Q: What does HSE06@PBE give for CsRbCa2I6 [No. 123] (on the lattice of CsRbPb2I6)?
A: The computed band gap is 4.43 eV.

Q: What does rev-vdW-DF2 give for Mo4S5SeTe2 [No. 156]?
A: The volume is 19.8 Å³/atom.

Task: estimate the PBEsol result for CaZnO2 [No. 115] (remark: without LO-TO splitting).
Answer: top optical phonon 477 cm-1

Q: What does BLYP+U give for Li2TaAsO6 [No. 83]?
A: The volume is 10.8 Å³/atom.

Task: estimate the PBE result for Ge3Si3N8 [Pm] (+3% biaxial strain in the (100) plane).
Answer: longest distance from Ge to its first shell of neighbours 1.902 Å and strain normal to the (100) plane -2.408 %

Task: estimate the PBE result for Ba2SbI [No. 123] (+0.8% biaxial strain in the (001) plane) (remark: without LO-TO splitting).
Answer: top optical phonon 109 cm-1

Task: estimate the PBE result for BaSrTi2O6 [No. 38] (-0.75% uniaxial strain along [001]).
Answer: longest distance from Sr to its first shell of neighbours 3.006 Å and mean transverse strain 0.169 %

Task: estimate the PW91 result for Pt2SSe3 [No. 1] (remark: doubtful: it includes the strain energy of another functional's geometry).
Answer: energy relative to the Pm order -0.236 meV/atom

Q: What does PBEsol give for PdSeS [No. 14] (-1.6% biaxial strain in the (010) plane)?
A: The lattice constant a is 5.579 Å, the lattice constant b is 7.946 Å, the lattice constant c is 5.487 Å, the density is 5.938 g/cm³, the mean distance to the nearest neighbour is 2.267 Å and the shortest distance from Pd to its first shell of neighbours is 2.310 Å.

Q: What does PBE+U give for RbMgMnF6 [No. 74]?
A: The volume is 15.8 Å³/atom.

Task: estimate the PBE result for L10 TiGa [No. 123].
Answer: lowest optical phonon at the zone centre (negative if imaginary) 190.9 cm⁻¹

Q: What does PBE give for VHfTaC3 [No. 156]?
A: The lattice constant a is 3.151 Å, the lattice constant c is 30.46 Å, the density is 11.32 g/cm³, the mean distance to the nearest neighbour is 2.194 Å, the shortest distance from C to its first shell of neighbours is 2.146 Å and the longest distance from C to its first shell of neighbours is 2.308 Å.

In the lab, LaBr3 (P63/m) shows a band gap of 5.9 eV.
Q: What does HSE06 give for hexagonal LaBr3?
A: The computed smallest direct gap is 4.571 eV.

Task: estimate the PBE result for Mg2GaAl3O8 [No. 12] (-2.4% biaxial strain in the (100) plane).
Answer: volume 9.5 Å³/atom

Task: estimate the B3LYP result for ScIn2AlO6 [No. 146].
Answer: computed smallest direct gap 5.031 eV

When TaSi2 (P6422) is measured, the volume is 14.47 Å³/atom (diffraction).
Task: estimate the optB88-vdW result for TaSi2 [No. 139].
Answer: volume 15.1 Å³/atom

Task: estimate the r²SCAN result for Cd3ZnTe4 [No. 8].
Answer: computed band gap 1.22 eV

As measured, MgGeO3 (C2/c) at ambient pressure has a volume of 10.88 Å³/atom (293 K, diffraction).
Q: What does PBEsol+D3(BJ) give for clinoenstatite-type MgGeO3 (at 1.5 GPa)?
A: The volume is 10.7 Å³/atom.

Q: What does PBEsol+D3(BJ) give for Al3InN4 [No. 221]?
A: The computed smallest direct gap is 3.344 eV.

Measurements on YMnO3 (hexagonal ferroelectric, P63cm) find an ordered moment of 3 μB (for Mn, neutron diffraction).
Task: estimate the revPBE result for YMnO3 [No. 146] (remark: not the ground state).
Answer: largest spin moment on one atom 4.107 μB

Task: estimate the PBE+D3(BJ) result for Hf4SSe6Te [No. 6] (-1.2% biaxial strain in the (001) plane).
Answer: lattice constant a 6.349 Å, lattice constant b 3.671 Å, lattice constant c 12.38 Å, density 7.754 g/cm³, mean distance to the nearest neighbour 2.637 Å and shortest distance from S to its first shell of neighbours 2.528 Å

Q: What does PBEsol give for Hf3GeO8 [No. 25]?
A: The lattice constant a is 3.486 Å, the lattice constant b is 7.027 Å, the lattice constant c is 5.247 Å, the density is 9.511 g/cm³, the mean distance to the nearest neighbour is 1.949 Å and the shortest distance from Ge to its first shell of neighbours is 1.832 Å.

Q: What does r²SCAN give for W3Ag [No. 221]?
A: The volume is 16.0 Å³/atom.

Experiment gives MnTiO3 (R-3) a formation enthalpy of -1358.6 kJ/mol (pyrophanite, 298.15 K).
Task: estimate the MS2 result for pyrophanite (MnTiO3) [No. 148] (remark: doubtful: it includes the strain energy of another functional's geometry).
Answer: energy of formation -2.67 eV/atom